Crystal & Space group & Case & Theory & Remark & Result & observed \\
\hline
clinocervantite (antimony tetroxide) & - & (001) facet, thickness t = 9.1 Å & DFT-PBEsol & - & average distance from each atom to its closest neighbor 1.977 Å; height difference between the highest and lowest nuclei in the film 8.906 Å; shortest interatomic contact 1.934 Å & - \\
WMoN2 & Pmc21 & - & DFT-PBEsol & - & N(E) within ~0.4 eV of E$_{F}$ 0.408 states/eV per atom; Hill shear modulus 233.0 GPa; polycrystalline Young's modulus (Hill) 580.5 GPa; Poisson's ratio (Hill) 0.245 & - \\
LiAgBi2O6 & R3 & - & r²SCAN+D4 & - & N(E) within ~0.4 eV of E$_{F}$ 0.410 states/eV per atom & - \\
HfWN$_{2}$ & P$\bar{6}$m2, no. 187 & (11$\bar{2}$0) facet, thickness t = 7.4 Å & DFT-PBE & - & WF 4.03 eV & - \\
MoRu3 & P63/mmc & V substituting for Mo, 25% V & revPBE & - & N(E) within ~0.4 eV of E$_{F}$ 1.043 states/eV per atom & - \\
InGa$_{2}$P$_{2}$As & Imm2, no. 44 & - & DFT-PBE & - & conduction-band effective mass 0.04 mₑ & - \\
HfSeTe & - & P-on-Se substitution in a sheet, 1/12 substitution & MACE-MPA-0 (machine-learned potential) & - & substitution energy E$_{sub}$ 1.23 eV & - \\
Au$_{2}$PbP$_{2}$ & Cmcm, no. 63 & Si-on-Pb substitution, 1/6 substitution & DFT-PBEsol & - & substitution energy E$_{sub}$ 1.09 eV & - \\
lonsdaleite silicon & - & (0001) facet, 12.7 Å film with H-terminated surfaces & DFT-HSE06 & - & calculated E$_{g}$ (direct) 1.982 eV & bulk Si (phase not stated): smallest direct gap = 3.45 eV (5 K, at Γ point) \\
β-silicon nitride & - & (0001) facet, thickness t = 4.4 Å & vdW-DF & - & electron affinity χ 4.68 eV & Si3N4 (amorphous): electron affinity = 2.1 eV \\
HfZr$_{5}$N$_{6}$ & C2/m, no. 12 & - & DFT-r2SCAN & - & N(E) within ~0.4 eV of E$_{F}$ 0.319 states/eV per atom & - \\
CuPt-ordered GaAlAs$_{2}$ & - & (11$\bar{2}$0) facet, thickness t = 6.0 Å & DFT-r2SCAN & doubtful: it includes the strain energy of another functional's geometry & surface energy σ 0.84 J m⁻² & - \\
Ni$_{2}$GaAs & Pmc2$_{1}$, no. 26 & - & DFT-PBE & - & E$_{form}$ -0.34 eV atom⁻¹ & - \\
Li2In2TaNb3N8 & C222 & - & SevenNet-0 (machine-learned potential) & - & E$_{form}$ -0.61 eV atom⁻¹ & - \\
HfZr$_{4}$Se$_{10}$ & R$\bar{3}$m, no. 166 & (0001) facet, thickness t = 15.0 Å & DFT-PBEsol & - & surface energy σ 0.68 J m⁻² & - \\
Al$_{2}$AsSb & R3m, no. 160 & (11$\bar{2}$0) facet, thickness t = 6.3 Å & LAK & - & calculated E$_{gap}$ 0.42 eV & - \\
B2 MgLa & Pm$\bar{3}$m, no. 221 & - & DFT-PBE & - & unit cell dimension a 3.963 Å; mass density 4.353 g/cm^3; average distance from each atom to its closest neighbor 3.432 Å; shortest interatomic contact 3.432 Å & a = 3.973 Å (CsCl type) \\
HfSn$_{3}$Se$_{8}$ & P$\bar{3}$m1, no. 164 & ultrathin sheet, 1-layer slab & PBE+D3(BJ) & - & cleavage energy E$_{cl}$ 0.37 J m⁻² & - \\
Pb$_{4}$FeRuTa$_{2}$O$_{12}$ & I4/mmm, no. 139 & - & DFT-r2SCAN & - & N(E) within ~0.4 eV of E$_{F}$ 0.119 states/eV per atom; spin polarization around the Fermi energy -96.12 %; largest atomic spin magnetic moment 3.736 μ_B & - \\
Li$_{2}$SnN$_{2}$ & P$\bar{3}$m1, no. 164 & (11$\bar{2}$0) facet, thickness t = 8.1 Å & DFT-r2SCAN & - & surface energy σ 1.61 J m⁻² & - \\
MnP-type chromium phosphide & - & (001) facet, thickness t = 8.8 Å & PET-OMat-S (machine-learned potential) & - & surface energy σ 2.07 J m⁻² & - \\
HfSe2 & P21/c & - & HSE06@PBE & - & calculated E$_{g}$ (direct) 1.823 eV & HfSe2 (1T, P-3m1): smallest direct gap = 2.02 eV (reflectivity) \\
Si3GeO8 & C2 & - & DFT-PBE & - & average distance d$_{avg}$ from Si to the 4 nearest atoms 1.629 Å; average distance d$_{avg}$ from Ge to the 4 nearest atoms 1.756 Å & - \\
orthorhombic perovskite barium titanate & - & - & DFT-PBEsol & - & calculated largest E$_{g}$ near the Fermi energy 2.296 eV; calculated electronic gap between occupied and empty levels 2.296 eV & BaTiO3 (tetragonal, P4mm): band gap = 3.2 eV \\